Calculated properties

Q: What does PBE give for Sr2ZrRuO6 in P4/mmm?
A: The volume is 13.5 Å3/atom.

Task: estimate the PET-MAD-S 1.6 (machine-learned potential) result for omeiite (OsAs₂).
Answer: volume 17.2 Å3/atom
When it is measured, the volume is 16.66 Å³/atom (298 K, diffraction).

Q: What does PBE+D3(BJ) give for tetragonal AlInP₂ in P4̄m2?
A: The volume is 22.7 Å3/atom.

Task: estimate the PBE result for orthorhombic SnHfPb₂O₆ in Pmm2.
Answer: volume 14.4 Å3/atom

Task: estimate the CHGNet 0.3.0 (machine-learned potential) result for monoclinic Zn₁₃Fe in C2/m (ε_biax = +1% in the (001) plane).
Answer: volume 14.7 Å3/atom
Experimentally, unstrained Zn13Fe (C2/m) has a volume of 14.66 Å³/atom (293 K, diffraction).

Q: What does SevenNet-l3i5 (machine-learned potential) give for tetragonal AlNi₆Ge in P4/mmm?
A: The volume is 11.3 Å3/atom.

Q: What does PET-OMAD-S (machine-learned potential) give for monoclinic ZnC₂Se₂ in Pc?
A: The volume is 15.1 Å3/atom.

Task: estimate the MEAM (force field) result for 6H-silicon carbide (starting from the P63mc structure).
Answer: volume 10.4 Å3/atom
As measured, it has a volume of 10.36 Å³/atom (6-layer polytype, diffraction).

Q: What does PBE give for trigonal Zn₂HgCdS₄ in P3m1 (ε_biax = -1.2% in the (0001) plane)?
A: The volume is 22.8 Å3/atom.

Q: What does r2SCAN give for monoclinic Ca₂Br₃Cl in Pm (+1.2% strain applied along the [001] axis)?
A: The volume is 31.9 Å3/atom.

Q: What does PBE give for rhombohedral NiCo₂RuSi₈ in R3m (ε_biax = +0.75% in the (0001) plane)?
A: The volume is 13.6 Å3/atom.

Q: What does PET-MAD-S 1.6 (machine-learned potential) give for YScN2 in P3m1 (+1% uniaxial strain along [0001])?
A: The volume is 13.1 Å3/atom.

Q: What does PBEsol give for TaO2 in Fm-3m (at 6 GPa)?
A: The volume is 9.9 Å3/atom.
In experiments on TaO2 (I41/a) at ambient pressure, the volume is 11.31 Å³/atom (diffraction).

Task: estimate the PBEsol result for rhombohedral Li₂SbNbO₆ in R3̄ (+0.75% strain applied along the [0001] axis).
Answer: volume 10.5 Å3/atom

Q: What does PBEsol give for monoclinic NbTaTi₂O₈ in Pm (ε_biax = +1.6% in the (100) plane)?
A: The volume is 11.2 Å3/atom.

Q: What does r2SCAN give for Hg3Li in P63/mmc?
A: The volume is 21.6 Å3/atom.

Q: What does PW91 give for CoAgZn2 in P4/mmm (+1% biaxial strain in the (001) plane)?
A: The volume is 13.8 Å3/atom.

Task: estimate the PBE+D3(BJ) result for c-boron phosphide.
Answer: volume 11.4 Å3/atom
As measured, it has a volume of 11.68 Å³/atom (diffraction).

Q: What does PBE give for hexagonal Ga₃In₂Sc₃ in P6̄m2?
A: The volume is 21.6 Å3/atom.

Q: What does PET-OMat-S (machine-learned potential) give for Pt2Si3 in P63/mmc?
A: The volume is 16.3 Å3/atom.

Q: What does PET-OMat-S (machine-learned potential) give for CaWO3 in Pm-3m (at 6 GPa)?
A: The volume is 13.0 Å3/atom.

Q: What does PBEsol give for rhombohedral NbScCS in R3m (-1.6% strain applied along the [0001] axis)?
A: The volume is 13.8 Å3/atom.

Task: estimate the r2SCAN+rVV10 result for trigonal HfSSe in P3̄m1.
Answer: volume 23.7 Å3/atom

Q: What does PBE+U give for tetragonal Ti₂SrPbO₆ in P4mm?
A: The volume is 12.5 Å3/atom.